Calculations on UMo6S8 (R-3, #148) with DFT (PBEsol) yield a volume of 17.2 Å³/atom.
Calculations on AuAgCl5 (C2/m, #12) with vdW-DF-cx (remark: doubtful: it relaxed to a cell whose proportions differ from the given one's by over 8%) yield a density of states within about 0.2 eV of the Fermi level of 0.393 states/eV per atom.
With PET-MAD-S 1.6 (machine-learned potential), we obtain for VPd7 (I4/mmm, #139) a volume of 14.6 Å³/atom.
Calculations on WMo3Se8 (P-6m2, #187) (-2% biaxial strain in the (0001) plane) with evGW0@r²SCAN yield a calculated band gap of 1.40 eV.
With DFT (PBEsol), we obtain for Al2CoSn (P63/mmc, #194) a volume of 15.8 Å³/atom.
With hybrid DFT (HSE06), we obtain for 2H-carborundum (P63mc, #186) (started as wurtzite) a calculated smallest direct gap of 5.060 eV. In experiments on SiC (3C, F-43m), the smallest direct gap is 6.0 eV (298 K).
Calculations on TiIr (P4/mmm, #123) (+0.8% uniaxial strain along [110]) with DFT (r2SCAN) yield a volume of 14.9 Å³/atom. In experiments on unstrained TiIr (P4/mmm), the volume is 15.21 Å³/atom (diffraction).
Calculations on CsFe2P2 (I4/mmm, #139) with DFT (PBEsol) yield a density of states within about 0.2 eV of the Fermi level of 0.761 states/eV per atom, a shear modulus (Hill average) of 38.12 GPa, a Young's modulus (Hill average) of 94.00 GPa, an elastic constant C11 of 132.7 GPa, an elastic constant C12 of 50.53 GPa and an elastic constant C13 of 29.93 GPa.
With PBEsol+DMFT, we obtain for PdInF6 (P-1, #2) (+2.4% uniaxial strain along [100]) a largest lasting moment of a d shell in the paramagnet of 0.892 μB and a largest instantaneous moment of a d shell of 1.151 μB.
With PET-MAD-S 1.6 (machine-learned potential), we obtain for CdSnBi2 (Fm-3m, #225) an elastic constant C11 of 32.13 GPa, an elastic constant C12 of 57.77 GPa and an elastic constant C44 of 7.57 GPa.
With DFT (LDA), we obtain for carbon dioxide-III (Cmce, #64) (remark: doubtful: it includes the strain energy of another functional's geometry) an energy relative to the P42/mnm structure of 1.57 meV/atom.
Calculations on Mn5CoNi (R3m, #160) with r²SCAN+rVV10 yield a density of states within about 0.2 eV of the Fermi level of 1.329 states/eV per atom.
With HISS, we obtain for Hf2ZrTi3Sn3 (Amm2, #38) a volume of 20.3 Å³/atom.
Calculations on Mg3CdF8 (Cmmm, #65) (+1.5% biaxial strain in the (100) plane) with DFT (r2SCAN) (remark: doubtful) yield a hole mass (harmonic mean over directions) of 1.626 m_e.
Calculations on ScGe2BiSe5 (R3m, #160) with optPBE-vdW yield a calculated smallest direct gap of 0.459 eV.
With rVV10, we obtain for gamma-glycine (C2H5NO2) (P31, #144) (at 1 GPa) a mean electron effective mass of 2.24 m_e.
With DFT (r2SCAN), we obtain for NbRu2Ni3Al4 (P4mm, #99) a density of states within about 0.2 eV of the Fermi level of 0.543 states/eV per atom.
Calculations on NbSi5C6 (P-4m2, #115) with PET-MAD-S 1.6 (machine-learned potential) yield a volume of 11.0 Å³/atom.
With r²SCAN+SOC, we obtain for Au2ClF3 (C2) (+1.8% shear strain between [001] and [010]) (remark: doubtful: the gap is so narrow that the bands may be crossed or inverted) a calculated band gap of 0.06 eV.
Calculations on Fe2PtNi4 (Imm2, #44) with DFT (PBEsol) yield a volume of 11.4 Å³/atom.
With hybrid DFT (HSE06), we obtain for Ba2MgS2Br2 (I4/mmm, #139) (+3.6% biaxial strain in the (001) plane) a strain normal to the (001) plane of -2.243 %.
Calculations on NbNiGe (Pnma, #62) (+2% biaxial strain in the (001) plane, other dimensions held) with DFT (PBEsol) yield a density of states within about 0.4 eV of the Fermi level of 0.633 states/eV per atom, an energy relative to the unstrained cell of 15.35 meV/atom and a mean in-plane stress, positive in tension of 8.618 GPa.
Calculations on W2TiS2Se4 (P3m1, #156) (-3.6% uniaxial strain along [11-20]) with r²SCAN+rVV10 yield a density of states within about 0.2 eV of the Fermi level of 0.226 states/eV per atom.
Calculations on YSc2Se3 (P-3m1, #164) with MACE-MPA-0 (machine-learned potential) yield a volume of 21.6 Å³/atom.
With MACE-MPA-0 (machine-learned potential), we obtain for BiNbO4 (Cmc21) (+0.75% biaxial strain in the (001) plane) an energy relative to the unstrained cell of 1.073 meV/atom and a mean in-plane stress, positive in tension of 1.571 GPa.
Calculations on Y6IrO12 (R-3, #148) (+1.5% uniaxial strain along [0001]) with DFT (PBEsol) yield a hole mass (harmonic mean over directions) of 2.945 m_e, a largest spin moment on one atom of 1.548 μB, an energy relative to the unstrained cell of 1.662 meV/atom and a uniaxial stress, positive in tension of 2.810 GPa.
With DFT (r2SCAN), we obtain for NiCo4Ge2 (R-3m, #166) (-0.75% biaxial strain in the (0001) plane) a density of states within about 0.2 eV of the Fermi level of 0.500 states/eV per atom, a spin polarisation near the Fermi level of -2.60 % and a largest spin moment on one atom of 1.247 μB.
With DFT (PBEsol), we obtain for Ba2AgSbO6 (I4/m, #87) (-2.4% uniaxial strain along [001]) a mean electron effective mass of 1.97 m_e.
Calculations on In4Ga3AlAs8 (P-4m2, #115) with DFT (LDA) (remark: doubtful: it includes the strain energy of another functional's geometry) yield a formation energy of -0.26 eV/atom.
With DFT (r2SCAN), we obtain for H4MnO2Cl2 (C2/m, #12) (-3% uniaxial strain along [001]) (remark: not the ground state) a volume of 12.7 Å³/atom. When unstrained H4MnO2Cl2 (C2/m) is measured, the volume is 13.22 Å³/atom (diffraction).
Calculations on TiWAl10 (P312) with DFT (r2SCAN) yield a volume of 15.5 Å³/atom.
With DFT (PBEsol), we obtain for BaBe2ZnB2O6F2 (P-3, #147) (at 8 GPa) a volume of 9.3 Å³/atom.